compound & space group & system & experiment & theory & remark & result \\
\hline
wurtzite lithium fluoride & P6₃mc & -1% biaxial strain in the (11-20) plane & unstrained LiF (Fm-3m): band gap = 13.6 eV (direct) & PBEsol & - & calculated band gap 7.6 eV \\
InB₃N₄ & C2/m & - & - & rev-vdW-DF2 & - & average DOS within approximately ±0.4 eV of the Fermi level 0.144 states/eV per atom \\
NbTaMo2 & Fm-3m & - & - & PBEsol & without LO-TO splitting & highest-frequency Γ mode without LO–TO splitting 250 cm⁻¹ \\
potassium thioantimonite & R3c & - & - & PET-OMAD-S (machine-learned potential) & - & Voigt–Reuss–Hill shear modulus 10.39 GPa; aggregate Young's modulus Y (VRH) 25.73 GPa; single-crystal elastic constant C11 41.38 GPa; single-crystal elastic constant C12 15.84 GPa; single-crystal elastic constant C13 10.10 GPa; single-crystal elastic constant C33 14.96 GPa \\
hexagonal Ni₂In & - & at 4 GPa & Ni2In (P63/mmc) at ambient pressure: volume = 12.97 Å³/atom (diffraction) & MACE-MPA-0 (machine-learned potential) & - & volume 14 Å^3/atom \\
Au₂BiGaO₄ & P-3m1 & - & - & r2SCAN & - & enthalpy of formation -0.9 eV atom⁻¹ \\
Mn₃Ni₃Sn₂ & Amm2 & +2.4% biaxial strain in the (001) plane, other dimensions held & unstrained Ni1.5Mn1.5Sn (alloy, Fm-3m): saturation moment per atom = 1 μB (3 K, SQUID M(H) extrapolated from 7 T to zero field) & PBEsol & - & magnetization M 1.0 μ_B/atom \\
WMo₃S₈ & Pmm2 & +5.4% shear strain between [100] and [010] & - & PBE+D3(BJ) & - & static dielectric constant κ 13 \\
lithium hydroxide & R3m & -1.5% uniaxial strain along [0001] & - & HSE03 & - & calculated band gap 6.5 eV \\
PbZnSeTe & R3m & - & - & PBEsol & - & volume 25 Å^3/atom \\
TaCo₄Al & P-3m1 & spins ferromagnetic & - & LDA & - & magnetization M 0.3 μ_B/atom \\
Ga₃AlO₆ & Cm & -0.75% uniaxial strain along [001] & - & PBE & - & electron effective mass m* 0.26 m0 \\
MgZnO2 & Cm & -3% uniaxial strain along [100], other dimensions held & - & PBEsol & - & avg. NN distance rNN 1.950 Å; shortest center-to-vertex distance in the O coordination polyhedron 1.944 Å; maximum first-shell O–neighbour separation r_max 1.982 Å \\
InGaAs₂ & P3m1 & - & - & GFN1-xTB (tight binding) & - & volume 25 Å^3/atom \\
ScGe₂SbTe₅ & P3m1 & - & - & HSE06 & - & calculated band gap 0.6 eV \\
RuIrSi₂ & P2₁ & - & - & LAK & doubtful: it includes the strain energy of another functional's geometry & enthalpy of formation -0.5 eV atom⁻¹ \\
VSnS₂Se₂ & P3m1 & - & - & PBE+D3(BJ) & - & volume 21 Å^3/atom \\
BaHg & Pm-3m & - & a = 4.125 Å (CsCl type) & PBE & - & calculated density 7.468 g cm⁻³; avg. NN distance rNN 3.654 Å; cell length a 4.220 Å; Ba-site bond length averaged over the 8 nearest neighbours 3.654 Å \\
niobium phosphide & I4₁md & +3% biaxial strain in the (110) plane & - & AM05 & - & volume 16 Å^3/atom \\
InScS₃ & P6₃/mmc & - & - & PBE & - & volume 24 Å^3/atom \\
tin ditelluride & Fd-3m & - & - & PBE+D3(BJ) & - & average DOS within approximately ±0.4 eV of the Fermi level 0.641 states/eV per atom \\
Li₂MnFeO₄ & P2 & +1.5% uniaxial strain along [010], other dimensions held & - & optB88-vdW & - & maximum atom-resolved spin moment 3.532 μ_B \\
RuNiSi2 & P21 & -1% biaxial strain in the (001) plane & - & MACE-MPA-0 (machine-learned potential) & - & volume 12 Å^3/atom \\
PbTi2SnO6 & P4/mmm & - & - & PBEsol & - & volume 12 Å^3/atom \\
Co₃Al₂GeO₈ & Imm2 & - & - & r2SCAN & doubtful & volume 10 Å^3/atom \\
Ti9Nb & P-6m2 & at 10 GPa & - & LDA & - & volume 15 Å^3/atom \\
La₃Rh₂ & R-3 & - & - & LDA & - & average DOS within approximately ±0.4 eV of the Fermi level 0.837 states/eV per atom \\
TaNbP₂ & Cm & - & - & PBE & - & volume 16 Å^3/atom \\
germanium telluride & - & freestanding sheet & - & PBEsol & - & ionization potential (IP) 4.7 eV \\
AuCoSn₂ & P3m1 & +1.5% biaxial strain in the (0001) plane & - & PBEsol & doubtful: the average over energy may be far from the value at the Fermi level itself, and can even change the other way & average DOS within approximately ±0.4 eV of the Fermi level 0.689 states/eV per atom \\
SnGeSe₂ & Pmn2₁ & -2.25% biaxial strain in the (010) plane & - & LDA & - & elastic strain energy 7.520 meV per atom; half-trace of the in-plane stress tensor (compression negative) -2.149 GPa \\
Sr₂ZrSnO₆ & I4/m & - & - & r2SCAN & - & calculated density 5.855 g cm⁻³; avg. NN distance rNN 2.174 Å; cell length a 5.742 Å; unit-cell parameter c 8.277 Å; shortest Sn nearest-neighbor distance 2.058 Å \\